Ag2CdGeTe4 [I-42m] | PBEsol+D3(BJ) | formation energy from the elements -0.01 eV/atom
cubic LiScNiGe [F-43m] | MACE-MPA-0+D3(BJ) (machine-learned potential) | lowest zone-centre optic mode frequency (negative when imaginary) 188.1 cm⁻¹
alpha-cristobalite SiO2 [P41212], -0.5% biaxial strain in the (001) plane | DFT (r2SCAN) (remark: without LO-TO splitting) | ω_max(Γ) 1201 cm⁻¹ [measured: unstrained SiO2 (P41212): highest zone-centre phonon 1196 cm⁻¹ (powder, infrared spectroscopy)]
orthorhombic AuInSTe [I2_12_12_1] | hybrid DFT (HSE06) | calculated VBM–CBM gap 0.20 eV
tetragonal BaSrCa2P2O [I4mm], +0.5% [001] uniaxial strain | HISS | average volume per atom 24.6 Å^3/atom
orthorhombic InGa2AlSb3As [Amm2] | hybrid DFT (HSE06) | formation energy from the elements -0.28 eV/atom
rhombohedral Hg4Cd3Se2Te5 [R3m], same cell size and shape as Hg4Zn3Se2Te5 | DFT (r2SCAN) (remark: without LO-TO splitting) | ω_max(Γ) 201 cm⁻¹
hexagonal Pt3In [P6_3/mmc] | DFT (r2SCAN) | bulk resistivity at room temperature 38.7 μΩ cm
tetragonal MnFe2Co3 [P4/mmm] | hybrid DFT (HSE06) | calculated VBM–CBM gap 0.00 eV
monoclinic LiLa2RuO6 [C2/m] | DFT (r2SCAN) (remark: not the ground state) | calculated VBM–CBM gap 0.97 eV
orthorhombic HfTa2NbC4 [Pmm2], same cell size and shape as HfTa2VC4 | DFT (PBEsol) | bulk resistivity at room temperature 16.2 μΩ cm
monoclinic Ag2HgSnSTe3 [Cm], external pressure of 2 GPa | SG4 | average volume per atom 28.5 Å^3/atom